crystal & space group & case & method & remark & result & experiment \\
\hline
tetragonal lead iron tantalate & P4/mmm & ε$_{biax}$ = -3.6% in the (110) plane & MS2 & not the ground state; doubtful: the run may have ended in a false, metastable or unconverged electronic or spin state & volume 11.7 Å³/atom & - \\
carbon tetrafluoride phase II & - & P = 4 GPa & PBEsol+D3(BJ) & - & electron effective mass 0.86 m_e & - \\
36H-silicon carbide & - & biaxially strained by +1% in the (0001) plane, cell otherwise fixed & Vashishta (force field) & - & energy relative to the unstrained cell 3.411 meV/atom; mean in-plane stress, positive in tension 5.106 GPa & - \\
monoclinic Au4 V1 & C2/m & sheared by +1.2% between the [010] and [100] axes & PBEsol+DMFT & - & largest lasting moment of a d shell in the paramagnet 2.778 μB; largest instantaneous moment of a d shell 3.097 μB & - \\
tetragonal cesium lead bromide & I4/mcm & - & DFT-r2SCAN & - & volume 40.7 Å³/atom & CsPbBr3 (Pnma): volume = 39.83 Å³/atom (diffraction) \\
triclinic Mg1 O8 P4 & P$\bar{1}$ & - & DFT-r2SCAN & - & median energy of the optical transitions 7.233 eV & - \\
monoclinic Ag2 Mg1 Se1 Si1 Te3 & Cm & - & DFT-PBEsol & without LO-TO splitting & highest zone-center phonon 367 cm-1 & - \\
tetragonal Au1 Ba1 Ga1 Zn2 & I4mm & - & PET-OMat-S (machine-learned potential) & - & elastic constant C44 20.18 GPa; Poisson's ratio (Hill average) 0.367; longitudinal speed of sound in a polycrystal 2.938 km/s; transverse speed of sound in a polycrystal 1.347 km/s; elastic Debye temperature 158.6 K & - \\
rhombohedral Cs1 H6 Ta1 & R$\bar{3}$ & - & PET-MAD-S 1.6 (machine-learned potential) & doubtful & shear modulus (Hill average) 9.94 GPa; Young's modulus (Hill average) 21.42 GPa; elastic constant C11 20.60 GPa; elastic constant C12 -0.31 GPa; elastic constant C13 4.85 GPa; elastic constant C33 16.11 GPa & - \\
trigonal Bi2 Li2 Th1 & P$\bar{3}$m1 & P = 2 GPa & r2SCAN+rVV10 & - & electron effective mass 0.38 m_e & - \\
trigonal S1 Ta1 Te3 Zr1 & P3m1 & ε$_{biax}$ = -1.5% in the (0001) plane & DFT (LDA) & - & density of states within about 0.2 eV of the Fermi level 0.652 states/eV per atom & - \\
tetragonal In1 Ti3 & P4/mmm & - & DFT-PBEsol & doubtful: the cell is unstable against strain in DFT & elastic constant C11 91.36 GPa; elastic constant C12 140.0 GPa; elastic constant C13 104.3 GPa; elastic constant C33 121.9 GPa; elastic constant C44 73.80 GPa & - \\
downeyite (selenium dioxide) & - & P = 1.5 GPa & r2SCAN+D3(BJ) & - & volume 13.9 Å³/atom & SeO2 (P42/mbc) at ambient pressure: volume = 14.65 Å³/atom (173 K, diffraction) \\
rhombohedral C1 In2 Ta2 & R$\bar{3}$m & at the lattice parameters of Zr$_{2}$In$_{2}$C & DFT-HSE06 & - & computed band gap 0.00 eV & - \\
orthorhombic Cu1 Fe1 Ga2 Ir2 Ti2 & I222 & - & DFT-PBEsol & - & density of states within about 0.4 eV of the Fermi level 0.380 states/eV per atom; energy relative to the P-4m2 order with 100% unlike pairs 4.732 meV/atom & - \\
monoclinic Ge4 Ir1 Pt3 & C2/m & - & MACE-MPA-0 (machine-learned potential) & - & shear modulus (Hill average) 28.41 GPa; Young's modulus (Hill average) 79.77 GPa; Poisson's ratio (Hill average) 0.404; longitudinal speed of sound in a polycrystal 3.680 km/s; transverse speed of sound in a polycrystal 1.476 km/s; elastic Debye temperature 193.6 K & - \\